We ran WC on trigonal InAlN₂ in P3m1 and found that its atomic volume is 13.0 Å³/atom.
We ran SevenNet-l3i5+D3(BJ) (machine-learned potential) on SrMg3O4 in Pm-3m and found that its atomic volume is 11.9 Å³/atom.
We ran r2SCAN on NaNCO in R3m (+1% biaxial strain in the (0001) plane) and found that its atomic volume is 14.0 Å³/atom. As measured, unstrained NaNCO (R3m) has a volume of 13.93 Å³/atom (diffraction).
When rock-salt RbH is calculated with PBE+D4, the atomic volume is 26.6 Å³/atom. Experimentally, it has a volume of 27.50 Å³/atom (diffraction).
When PdTe2 in P-3m1 (-1.5% uniaxial strain along [11-20]) is calculated with PBEsol, the atomic volume is 23.8 Å³/atom. Measurements on unstrained PdTe2 (P-3m1) find a volume of 23.90 Å³/atom (113 K, diffraction).
When cubic LaY₃As₄ in Pm3̄m is calculated with PBEsol, the atomic volume is 25.0 Å³/atom.
We ran r2SCAN on tetragonal NiCu₃ in P4/mmm and found that its atomic volume is 11.1 Å³/atom.
When TlBiS2 in R-3m is calculated with optB88-vdW, the atomic volume is 28.0 Å³/atom. Experiment gives it a volume of 26.59 Å³/atom (295 K, diffraction).
When PbF2 in Fm-3m (at 10 GPa) is calculated with PBEsol, the atomic volume is 15.4 Å³/atom. In the lab, PbF2 (Fm-3m) at ambient pressure shows a volume of 18.02 Å³/atom (diffraction).
When dhcp Ag is calculated with PET-OMAD-S (machine-learned potential), the atomic volume is 16.6 Å³/atom. In the lab, Ag (P63/mmc) shows a volume of 18.04 Å³/atom (diffraction).
We ran LDA on half-Heusler NbRuSb and found that its atomic volume is 18.7 Å³/atom.
We ran vdW-DF-C09 on trigonal Al₃PAs₂ in P3m1 and found that its atomic volume is 22.5 Å³/atom.
When rhombohedral HgBr₂ in R3̄m is calculated with r2SCAN+D3(BJ), the atomic volume is 29.8 Å³/atom. Measurements on HgBr2 (Cmc21) find a volume of 32.73 Å³/atom (diffraction).
We ran PBEsol on RuCuAl4 in I422 and found that its atomic volume is 15.1 Å³/atom.
When argutite (GeO₂) (Pnnm starting model) is calculated with revPBE+D3(BJ), the atomic volume is 9.6 Å³/atom. In experiments on it, the volume is 9.23 Å³/atom (diffraction).
We ran EAM (force field) on B11 ZrAg in P4/nmm (remark: doubtful: it relaxed to a cell whose proportions differ from the given one's by over 8%) and found that its atomic volume is 20.4 Å³/atom. As measured, it has a volume of 19.85 Å³/atom (diffraction).
When delafossite CuAlO₂ in R3̄m is calculated with PBEsol, the atomic volume is 9.9 Å³/atom. In experiments on it, the volume is 10.04 Å³/atom (diffraction).
We ran PET-OMat-S (machine-learned potential) on orthorhombic ZrTiN in Pmn2₁ and found that its atomic volume is 14.3 Å³/atom.
When zinc-blende AlAs in F4̄3m is calculated with PET-MAD-S 1.6 (machine-learned potential), the atomic volume is 22.9 Å³/atom. Experimentally, AlAs (F-43m) has a volume of 22.67 Å³/atom (diffraction).
When InGaN2 in P-4m2 (-2.4% uniaxial strain along [001]) is calculated with SevenNet-0 (machine-learned potential), the atomic volume is 13.8 Å³/atom.
We ran AM05 on wurtzite GaN and found that its atomic volume is 11.5 Å³/atom. In experiments on it, the volume is 11.52 Å³/atom (diffraction).
We ran r2SCAN on cubic Na₃LiCl₄ in Pm3̄m and found that its atomic volume is 20.7 Å³/atom.
When tetragonal LuCu₂Si₂ in I4/mmm is calculated with rev-vdW-DF2, the atomic volume is 15.2 Å³/atom.
When rock-salt CaTe ((111) plane strained biaxially by -2%) is calculated with PET-OMAD-S (machine-learned potential), the atomic volume is 30.4 Å³/atom. Experimentally, unstrained CaTe (Fm-3m) has a volume of 31.93 Å³/atom (diffraction).
We ran PBEsol on rhombohedral B₂PSb in R3m (uniaxial strain ∥ [0001]: -1.5%) and found that its atomic volume is 14.5 Å³/atom.
When orthorhombic LiMg in Cmme (2/2 superlattice) is calculated with PBEsol, the atomic volume is 20.3 Å³/atom.
When trigonal SrZn₂N₂ in P3̄m1 is calculated with PBE, the atomic volume is 13.8 Å³/atom.
We ran r2SCAN on trigonal AgCuSb₂ in P3̄m1 and found that its atomic volume is 21.6 Å³/atom.
When rhombohedral NaInO₂ in R3̄m (uniaxial strain ∥ [0001]: +0.5%) is calculated with PET-OMat-S (machine-learned potential), the atomic volume is 13.0 Å³/atom.
When C15 LaPt₂ in Fd3̄m is calculated with r2SCAN, the atomic volume is 20.0 Å³/atom. Measurements on LaPt2 (Fd-3m) find a volume of 19.43 Å³/atom (diffraction).
We ran PBE+D3 on cubic BAs in F-43m (+1.2% uniaxial strain along [111]) and found that its atomic volume is 13.9 Å³/atom. Experimentally, unstrained BAs (F-43m) has a volume of 13.63 Å³/atom (diffraction).
We ran r2SCAN+rVV10 on parascandolaite (KMgF₃) ((001) plane strained biaxially by +0.8%) and found that its atomic volume is 12.5 Å³/atom. Measurements on unstrained KMgF3 (Pm-3m) find a volume of 12.67 Å³/atom (diffraction).